{"compound": "SiGe", "space_group": "Pmm2", "system": "+2.4% (001) biaxial strain", "method": "PBE", "E(ε) − E(0) [meV atom⁻¹]": 10.46, "average in-plane stress (σ_xx + σ_yy)/2 (tensile > 0) [GPa]": 3.137}
{"compound": "HAlO2", "system": "freestanding sheet, +2.4% in-plane uniaxial strain perpendicular to the shortest lattice vector", "method": "revPBE", "electron band mass [m0]": 0.54}
{"compound": "NbMoCu6", "space_group": "P-6m2", "system": "at 2 GPa", "method": "r2SCAN", "a [Å]": 5.359, "unit-cell parameter c [Å]": 4.128, "ρ [g cm⁻³]": 9.221, "avg. NN distance r_NN [Å]": 2.563, "minimum distance from Nb to its nearest neighbors [Å]": 2.627, "longest Nb–neighbour distance in the first coordination sphere [Å]": 2.680}
{"compound": "Co4Ge7Si", "space_group": "C2", "system": "+0.75% uniaxial strain parallel to [100]", "method": "PBE", "DOS within ~0.4 eV of E_F [states/eV per atom]": 0.427, "E(ε) − E(0) [meV atom⁻¹]": 0.370, "σ_uniaxial (tensile > 0) [GPa]": 1.386}
{"compound": "Cd8Se7Te", "space_group": "C2/m", "method": "HSEsol", "calculated bandgap [eV]": 0.00}
{"compound": "SnSiO4", "space_group": "Cmmm", "system": "[001]–[010] shear strain: +6.75%", "method": "r2SCAN", "electron band mass [m0]": 0.30}
{"compound": "Y3Al2", "space_group": "P4_2/mnm", "system": "-1.2% uniaxial strain parallel to [001]", "method": "SevenNet-l3i5 (machine-learned potential)", "mean atomic volume [Å³ per atom]": 25.9}
{"compound": "SbBr3", "space_group": "R-3", "method": "HSE06@PBE", "calculated min. direct gap [eV]": 3.013}
{"compound": "InGaSb2", "space_group": "P3m1", "method": "PBE", "C44 [GPa]": 18.59}
{"compound": "B5P3As2", "space_group": "R3m", "system": "+3% uniaxial strain parallel to [0001]", "method": "PBEsol", "wavenumber of the lowest-lying optical phonon at the Brillouin zone centre (negative if imaginary) [cm^-1]": 104.5, "direction-averaged optical dielectric constant": 9.665, "orientationally averaged refractive index in the long-wavelength limit": 3.109, "refractive index difference n_e − n_o": 0.099}
{"compound": "LiBeP", "space_group": "P4/nmm", "system": "with the lattice vectors of LiBeAs", "method": "PET-OMat-S (machine-learned potential)", "arithmetic mean of the Voigt and Reuss shear moduli [GPa]": 33.09, "Hill-averaged Young's modulus [GPa]": 77.99, "C11 [GPa]": 120.9, "C12 [GPa]": 0.06, "C13 [GPa]": 10.82, "C33 [GPa]": 81.94}
{"compound": "AlBNSb", "space_group": "P-6m2", "method": "PBE+D3(BJ)", "wavenumber of the lowest-lying optical phonon at the Brillouin zone centre (negative if imaginary) [cm^-1]": -235.6}
{"compound": "SnSi2Ge3", "space_group": "P3m1", "method": "GFN1-xTB (tight binding)", "wavenumber of the lowest-lying optical phonon at the Brillouin zone centre (negative if imaginary) [cm^-1]": 39.45}
{"compound": "LuAgSe2", "space_group": "P2_12_12_1", "method": "PET-OMat-S+D3(BJ) (machine-learned potential)", "E_f [eV per atom]": -1.19}
{"compound": "Nb3WO8", "space_group": "P2/m", "system": "-2% uniaxial strain parallel to [010]", "method": "PBEsol", "DOS within ~0.4 eV of E_F [states/eV per atom]": 0.410, "σ_uniaxial (tensile > 0) [GPa]": -6.552}
{"compound": "δ′-Ti2N", "method": "LAK", "DOS within ~0.2 eV of E_F [states/eV per atom]": 0.400}
{"compound": "ThSi", "space_group": "P6_3/mmc", "system": "-3% uniaxial strain parallel to [0001]", "method": "PBEsol", "remark": "doubtful", "DOS within ~0.2 eV of E_F [states/eV per atom]": 0.448, "E(ε) − E(0) [meV atom⁻¹]": 17.34}
{"compound": "Al3P2As", "space_group": "Pmm2", "system": "[001]–[100] shear strain: +1.2%", "method": "PBEsol", "hole effective mass (harmonic mean over directions) [m0]": 0.306}
{"compound": "Ag2SnCl6", "space_group": "P4/mnc", "method": "PBE", "E_f [eV per atom]": -0.72}
{"compound": "CaO2", "space_group": "I4/mmm", "method": "PBEsol", "mean atomic volume [Å³ per atom]": 11.9}
{"compound": "Ba2SrTi3O9", "space_group": "Pmm2", "method": "PBE", "remark": "without LO-TO splitting", "maximum zone-center phonon frequency (no LO-TO splitting) [cm^-1]": 712}
{"compound": "Li2CuF4", "space_group": "P2_1/c", "method": "PBE+D3(BJ)", "net spin moment [μB/atom]": 0.14}
{"compound": "ZrSi3C4", "space_group": "P3m1", "method": "PBEsol", "mean atomic volume [Å³ per atom]": 11.7}
{"compound": "Fe2O3", "space_group": "R-3c", "system": "-0.8% biaxial strain in the (0001) plane", "measured": "unstrained Fe2O3 (R-3c): volume = 10.04 Å³/atom (diffraction)", "method": "PET-OMat-S (machine-learned potential)", "mean atomic volume [Å³ per atom]": 10.5}
{"compound": "InGa5N6", "space_group": "Cm", "system": "+1% uniaxial strain parallel to [001]", "method": "PBEsol", "calculated min. direct gap [eV]": 1.130}
{"compound": "GaAlO3", "space_group": "R3m", "system": "+0.8% (11-20) biaxial strain", "method": "PBEsol", "mean atomic volume [Å³ per atom]": 9.7}
{"compound": "Lu2SiGe", "space_group": "Pmn2_1", "method": "PBE", "remark": "doubtful: it includes the strain energy of another functional's geometry", "E_f [eV per atom]": -0.74}
{"compound": "Zn2SbBr", "space_group": "P3m1", "system": "+2% uniaxial strain parallel to [1-100]", "method": "PBE+D3(BJ)", "DOS within ~0.2 eV of E_F [states/eV per atom]": 0.133, "E(ε) − E(0) [meV atom⁻¹]": -0.805, "σ_uniaxial (tensile > 0) [GPa]": -0.221}
{"compound": "In3ClBr2", "space_group": "P-6m2", "method": "PBEsol", "ρ [g cm⁻³]": 4.591, "avg. NN distance r_NN [Å]": 3.189, "mean distance between the indium site and the 6 closest atoms [Å]": 3.207}
{"compound": "Mg2Hg6SeSTe6", "space_group": "R3m", "method": "PET-OMat-S (machine-learned potential)", "remark": "without LO-TO splitting", "maximum zone-center phonon frequency (no LO-TO splitting) [cm^-1]": 304}
{"compound": "InGa3O6", "space_group": "Cm", "system": "under an applied pressure of 1.5 GPa", "method": "LDA", "remark": "doubtful", "hole effective mass (harmonic mean over directions) [m0]": 0.815}
{"compound": "In2Al3Bi5", "space_group": "Cm", "system": "on the lattice of In2Al3Sb5", "method": "PBE", "calculated bandgap [eV]": 0.00}